Simulation summary

r2SCAN+SOC run on V6CN2 (P312, trigonal) finished: density of electronic states g(E) within roughly 0.2 eV on either side of the Fermi level = 0.466 states/eV per atom
r2SCAN run on Hf2Nb2CN3 (Pmmm) finished: λ = 1.153, electron mean free path at 300 K = 2.716 nm
B3LYP run on Al2CO (P-4m2, tetragonal) finished: calculated band gap E_g = 2.56 eV
PBEsol run on RbKAu2SeS (Amm2, orthorhombic), -1% biaxial strain in the (001) plane (remark: without LO-TO splitting) finished: highest phonon wavenumber at q = 0 (without LO–TO splitting) = 329 cm^-1
MACE-MPA-0 (machine-learned potential) run on ordered Sr0.5Ca0.5O (P4/mmm, tetragonal) finished: energy of mixing ΔE_mix (reference states: SrO and CaO, both in space group Fm-3m) = 50.60 meV/atom
HSE06 run on FrLuSe2 (R-3m, rhombohedral) finished: calculated band gap E_g = 2.64 eV
HSE06 run on η-AuSn4 (Ccce), -1.5% uniaxial strain along [100] finished: mean atomic volume = 25.3 Å3/atom; vs measured: unstrained AuSn4 (Aea2): volume 24.84 Å³/atom (diffraction)
MS-B86bl run on PtIrNi2Al4 (Pmm2, orthorhombic) (remark: doubtful: the k-mesh, or the interpolation on it, may be too coarse) finished: density of electronic states g(E) within roughly 0.2 eV on either side of the Fermi level = 0.335 states/eV per atom
r2SCAN run on SrCuSb (P-6m2, hexagonal) (remark: doubtful) finished: basal-plane ρ_e-ph at 300 K = 56.24 μΩ·cm, phonon-limited resistivity along the c axis at 300 K = 97.38 μΩ·cm, λ = 0.155, electron mean free path at 300 K = 11.42 nm
r2SCAN run on Ga3In2P4Sb (Cm, monoclinic) finished: electron effective mass = 0.09 mₑ
rigid-ion Morse (force field) run on NiAs-type BaO (P63/mmc), +2% biaxial strain in the (10-10) plane finished: E(ε) − E(0) = 5.004 meV/atom, average in-plane stress (σ_xx + σ_yy)/2 (tensile > 0) = 1.889 GPa
PBEsol run on Al2Se2Te (I41md, tetragonal), at 8 GPa finished: mean atomic volume = 22.6 Å3/atom
PBEsol run on Nb6WAl (Pm-3, cubic) finished: lowest zone-center optical phonon frequency (negative if imaginary) = 116.8 cm^-1, λ = 0.579, electron mean free path at 300 K = 2.973 nm
r2SCAN run on Zn5CdO6 (R32, rhombohedral) finished: density ρ = 6.185 g/cm3, mean nearest-neighbor separation = 1.988 angstrom, lattice parameter a = 6.037 angstrom, unit-cell parameter c = 13.66 angstrom, average distance between Cd and its 5 nearest neighbours = 2.228 angstrom, average distance between Zn and its 5 nearest neighbours = 2.099 angstrom
mBEEF run on ordered PdTe1.75Se0.25 (P3m1, trigonal) finished: calculated band gap E_g = 0.00 eV
PBEsol run on CdSe (R3m, rhombohedral) finished: lowest zone-center optical phonon frequency (negative if imaginary) = 24.18 cm^-1
PBEsol run on YGaCO (P63mc, hexagonal) finished: bulk elastic modulus = 156 GPa
MS0 run on SrSn2Te3 (P-3m1, trigonal) finished: electron effective mass = 0.18 mₑ
rVV10 run on 1T-VS2 (P-3m1), +1.2% uniaxial strain along [11-20] finished: lowest zone-center optical phonon frequency (negative if imaginary) = 148.7 cm^-1
HSE06 run on B3 CaTe, at 1.5 GPa finished: calculated band gap E_g = 3.73 eV; vs measured: CaTe (Fm-3m) at ambient pressure: optical gap 4.1 eV
rSCAN run on Sc2SbTe (P4/mmm, tetragonal) finished: density of electronic states g(E) within roughly 0.2 eV on either side of the Fermi level = 0.491 states/eV per atom, average Fermi velocity = 5.382 10⁵ m/s, energy per atom referenced to the R-3m structure = 5.77 meV/atom
HSEsol run on CaCuPtSi2 (I-4m2, tetragonal), -1.2% biaxial strain in the (001) plane finished: calculated band gap E_g = 0.00 eV
r2SCAN run on MoSi2-type Zr2Pd finished: density ρ = 7.990 g/cm3, mean nearest-neighbor separation = 2.901 angstrom, lattice parameter a = 3.338 angstrom, unit-cell parameter c = 10.78 angstrom, mean bond length between the Zr site and its 14 nearest neighbours = 3.175 angstrom; vs measured: a = 3.306, c = 10.894 Å (MoSi2 type); Zr2Pd (amorphous): density 7.97 g/cm³ (melt-spun metallic glass, nominal composition)
SevenNet-0 (machine-learned potential) run on CoPt8 (I4/mmm, tetragonal), +1.5% biaxial strain in the (001) plane (remark: without LO-TO splitting) finished: highest phonon wavenumber at q = 0 (without LO–TO splitting) = 137 cm^-1
PBEsol run on Sc2ZnSnO6 (R3, rhombohedral), +2% uniaxial strain along [0001], other dimensions held finished: calculated band gap E_g = 2.97 eV
PBEsol run on ordered Si0.5Ge0.5 (P-6m2, hexagonal) finished: Hill shear modulus = 56.22 GPa, E_Hill = 137.0 GPa, energy difference ΔE with respect to the zincblende phase = 7.88 meV/atom, Poisson's ratio (Voigt–Reuss–Hill average) = 0.219, theoretical Vickers hardness (H_v, empirical model) = 8.489 GPa
PBE0 run on Ba2Ga4Se3STe4 (Pm) finished: calculated band gap E_g = 2.60 eV
LDA (VWN) run on FeP (I41md) finished: magnetic moment = 0.49 Bohr magnetons per atom
r2SCAN run on RuAl2 (I4/mmm, tetragonal), -1.5% uniaxial strain along [110] finished: E(ε) − E(0) = 3.016 meV/atom, σ_uniaxial (tensile > 0) = -4.813 GPa
LAK run on Ge4SiC3 (P3m1, trigonal) finished: calculated band gap E_g = 0.00 eV
PET-OMAD-S (machine-learned potential) run on RuNi2Al3 (P4/mmm) finished: Hill shear modulus = 87.79 GPa, E_Hill = 224.8 GPa, elastic stiffness constant C11 = 239.3 GPa, elastic stiffness constant C12 = 150.2 GPa, elastic stiffness constant C13 = 114.1 GPa, elastic stiffness constant C33 = 299.2 GPa
r2SCAN run on ilmenite MgSnO3 finished: Hill shear modulus = 85.88 GPa, E_Hill = 219.0 GPa, elastic stiffness constant C11 = 310.4 GPa, elastic stiffness constant C12 = 129.9 GPa, elastic stiffness constant C13 = 86.95 GPa, elastic stiffness constant C33 = 249.7 GPa